Computed values

orthorhombic ZnIr2Y2 (No. 71); LDA; computed energy gap 0.00 eV
orthorhombic ordered Zr0.5Ti0.5O2 (No. 51), SL with (m, n) = (2, 2); HSE; computed energy gap 3.62 eV; vs experiment: Zr0.5Ti0.5O2 (alloy, Pbcn): band gap = 3.65 eV (diffuse reflectance at room temperature)
ZnIn2GeP4 (I-42m); LDA; computed energy gap 0.67 eV
Nb2Ta2Co6AgIr (R3m), 1 + 1 superlattice; HSE; computed energy gap 0.00 eV
AlAg (P-6m2), 3 + 3 superlattice; LDA; computed energy gap 0.00 eV
In4HgSeS2 (P2/m); LDA; computed energy gap 0.00 eV
orthorhombic ordered Hf1.5Ti1.5Au (No. 47), SL with (m, n) = (1, 1); MGGAC; computed energy gap 0.00 eV
ScN (P42/mnm); GW (G₀W₀@HSE06); computed energy gap 3.44 eV; vs experiment: ScN (Fm-3m): band gap = 0.9 eV
tetragonal KLaF4 (No. 123); r²SCAN; computed energy gap 7.25 eV
Ti2Co2SiGe (Pmc21), 4 + 4 superlattice; r²SCAN; computed energy gap 0.00 eV
trigonal Bi2Cd2NaK (No. 164); HSE; computed energy gap 0.00 eV
3R-ScCuO2; DSH; computed energy gap 4.42 eV; vs experiment: optical gap = 3.88 eV (3-layer polytype, powder, UV-vis absorption spectra)
Ba2AgIrS4 (C2/m), 1 + 1 superlattice; HSE; computed energy gap 0.00 eV
trigonal Mg2SrBaP2H2 (No. 156), SL with (m, n) = (2, 2); AM05; computed energy gap 1.58 eV
Sb2S2Te, 2D sheet, 2L, parallel orientation, S eclipsing S; HSE06+D3; computed energy gap 1.42 eV
In4SeS (Amm2); r²SCAN; computed energy gap 0.00 eV